compound & space group & system & experiment & method & result \\
\hline
Hf-Rh-Pd compound HfRhPd$_2$ & P4/mmm & - & - & DFT (r2SCAN) & density ρ 13.24 g/cm3; signed distance to the hull of all other phases (positive above) 24 meV/atom; cohesive energy per atom 5.82 eV/atom; electronic DOS g(E$_F$) 0.73 per eV per atom \\
Ba4TiSiO8 & F222 & - & - & DFT (r2SCAN) & total magnetic moment per atom 0.00 μB/atom \\
CoCr2Se4 & Fd-3m & - & - & DFT (r2SCAN) & atomic volume 20.4 Å³ per atom \\
Fe-Pt compound Fe$_4$Pt & R$\bar{3}$m & - & - & DFT-PBE & heat of formation -0.07 eV/atom \\
Gd(OH)$_3$ & P2$_1$ & compare: structure & Gd(OH)3 (P63/m): volume = 9.00 Å³/atom (diffraction) & DFT-PBEsol & V$_{PBEsol}$ 8.59 Å³ per atom; formation energy calculated with the PBEsol functional -1.972 eV/atom; maximum atomic moment m$_{max}$ at the PBEsol level 6.83 μ_B \\
Fe$_3$O$_2$F$_5$ & C2 & - & - & r²SCAN+U & heat of formation -2.30 eV/atom \\
barium europium bismuth oxide Ba$_2$EuBiO$_6$ & R$\bar{3}$ & - & - & hybrid DFT (HSE06) & total magnetic moment per atom 0.60 μB/atom \\
HgGeF$_6$ & R$\bar{3}$ & - & - & hybrid DFT (HSE06) & calculated minimum vertical gap between the valence and conduction bands 4.98 eV \\
calcium iridium arsenide CaIrAs & Cmcm & - & - & DFT (r2SCAN) & total magnetic moment per atom 0.00 μB/atom \\
Pb$_2$SiO$_3$(TeO$_3$) & Pmc2$_1$ & - & - & DFT (r2SCAN) & heat of formation -1.75 eV/atom \\
alpha-K$_2$CO$_3$ & P6$_3$/mmc & - & K2CO3 (P21/c): density = 2428 kg/m³, or 2.428 g/cm³ (293 K) & hybrid DFT (HSE06) & calculated minimum vertical gap between the valence and conduction bands 4.99 eV; density ρ 2.28 g/cm3; signed distance to the hull of all other phases (positive above) 8 meV/atom \\
KAlSbCl7 & Cc & - & - & DFT-PBE & total magnetic moment per atom 0.00 μB/atom \\
sodium cobalt hydride Na$_2$CoH$_5$ & P4/mmm & - & - & DFT (r2SCAN) & heat of formation -0.23 eV/atom \\
europium palladium platinum boride Eu$_2$Pd$_4$Pt$_2$B & Imm2 & - & - & DFT (r2SCAN) & total magnetic moment per atom 1.49 μB/atom \\
CrNbVO6 & P42nm & double counting: following, kelvin: 600 & - & PBEsol+DMFT at 600 K, paramagnetic & calculated energy gap of the paramagnetic state from dynamical mean-field theory 1.0 eV; largest long-lived local moment along one axis in paramagnetic DMFT 2.9 μ_B; largest DMFT instantaneous local moment m$_{inst}$ along the spin quantisation axis 3.07 μ_B \\
mercury vanadium oxide HgV$_2$O$_6$ & C2/m & - & - & r²SCAN+rVV10 & total magnetic moment per atom 0.00 μB/atom \\